Computed values

With RPBE on rescaled r2SCAN geometries, we obtain for a free-standing 0.75 nm thick (101) film of CuAl2 (I4/mcm) (12 atomic layers, both faces Al-terminated and cut 0.34 Å above the next Cu layer, with 4.3 N atoms/nm² adsorbed in an ordered layer on the top face, 300 K, current along [010]) (remark: not checked against measurements; partly reconstructed from the ideal cut) a ballistic conductance normalised to width of 4.20 G₀/nm, a Sharvin conductance per unit cross section GSh/A of 0.426 ×10¹⁵ S/m², a ballistic conductance per unit area relative to bulk of 0.452, a ratio of electrical conductivity to that of the bulk for a common constant relaxation time of 0.276 and a ballistic conductance normalised by that of the bare film for the same transport direction of 0.642.
Calculations on the reaction Si-O + HBr → Si-Br + H-O of one molecule with one Si-O bond in borophosphosilicate glass with three B and two P to 14 Si (modelled as Si28B6P4O75) (at one 1.62 Å bond picked as typical, with the attacked Si bonded to 4 O, and the leaving O to 2 Si at an angle of 142° to the bond) with r2SCAN+rVV10 (remark: this method missed its lab check on reaction energies; the glass is a bond-switching model; the attacked bond doesn't fully break) yield a Gibbs free energy of reaction at 25 °C with each gas at 1 bar of 1.92 eV, a Gibbs free energy of reaction at 400 °C with each gas at 1 bar of 2.51 eV and a Gibbs free energy of reaction at 900 °C with each gas at 1 bar of 3.28 eV.
With RPBE, we obtain for orthorhombic ZrSi₂ (Cmcm) (C49 structure, axes c < a < b) a unit cell dimension a of 3.721 Å, a b-axis lattice constant of 14.893 Å and a cell parameter along the c axis of 3.695 Å. In experiments on it, a = 3.72, b = 14.76, c = 3.67 Å (diffraction, on the paper's own axes).
With PBEsol ΔSCF on r2SCAN+rVV10 geometries, we obtain for a Si atom (in Cl4Si2; bonded to 2 Cl and Si, and to O of the surface; one of 2 alike) of reacted Si2Cl6 (split into Cl4Si2 (on La and O) and 2 × Cl (on La)) on pristine (0001) facet of hexagonal-phase La₂O₃ (θ = 0.83 nm⁻²) (remark: its lab check passed, but had no case like this; other products may be lower; a little less sure, as it converged slowly) a Si 2p3/2 binding energy (referenced to the vacuum level of the adsorbate-free surface, calibrated to one measured line) of 106.56 eV.